Calculated properties

At the DFT-PBE level, Bi2FeAlO6 (space group P4/mmm) shows an average volume per atom of 11.1 Å³ per atom.
At the MACE-MPA-0 (machine-learned potential) level, Co2NiAg2CuAl6 (space group Pmm2) shows a formation energy per atom of -0.30 eV per atom.
At the r2SCAN+D3(BJ)-ATM level, rock-salt ZnO (space group Fm-3m) shows a calculated E_gap of 1.60 eV. Measurements on ZnO (wurtzite, P63mc) find a band gap of 3.4 eV (300 K).
At the DFT-PBEsol level, MnFePd3Ni3 (space group Amm2) (-1.5% biaxial strain in the (001) plane) shows a distance from Ni to its farthest first-shell neighbor of 2.668 Å and a strain perpendicular to the (001) plane of 1.746 %.
At the DFT-r2SCAN level, hexagonal PtSn shows a length of lattice vector a of 4.140 Å, a c-axis lattice parameter of 5.480 Å, a calculated density of 12.81 g/cm³ and a mean distance to the closest neighbouring atom of 2.748 Å. When it is measured, a = 4.103, c = 5.428 Å (NiAs type) and the density is 13.18 g/cm³ (niggliite, nickeline group).
At the PBE+D3(BJ) level, LiNbNCl (space group P-6m2) (+2.4% biaxial strain in the (0001) plane) shows a length of lattice vector a of 3.131 Å, a c-axis lattice parameter of 12.46 Å, a calculated density of 4.686 g/cm³, a mean distance to the closest neighbouring atom of 2.258 Å, a shortest Cl–neighbor distance in the first coordination shell of 2.575 Å and a distance from Cl to its farthest first-shell neighbor of 2.575 Å.
According to Stillinger-Weber (force field), wurtzite ZnSe (space group P63mc) (+2% biaxial strain in the (0001) plane) has an average volume per atom of 23.3 Å³ per atom. As measured, unstrained ZnSe (P63mc) has a volume of 22.39 Å³/atom (diffraction).
According to DFT-PBE, AuScSTe (space group R3m) has an average volume per atom of 27.9 Å³ per atom.
According to MACE-MPA-0 (machine-learned potential), K3Sr (space group Pm-3m) has a bulk modulus K of 4 GPa.
According to DFT-r2SCAN, B33 ZrNi (-1.6% biaxial strain in the (001) plane) has an average volume per atom of 16.3 Å³ per atom. In experiments on unstrained ZrNi (Cmcm), the volume is 16.65 Å³/atom (diffraction).
At the DFT-PBEsol level, HfNbN2 (space group P3m1) shows a density of states within about 0.2 eV of the Fermi energy of 0.667 states/eV per atom and a mean Fermi velocity ⟨vF⟩ of 2.839 10⁵ m/s.
According to DFT-PBEsol, a two-dimensional crystal of Mo2SeS3 (+1.6% uniaxial strain along a shortest lattice vector, other dimensions held) has an electron effective mass of 0.46 m_0.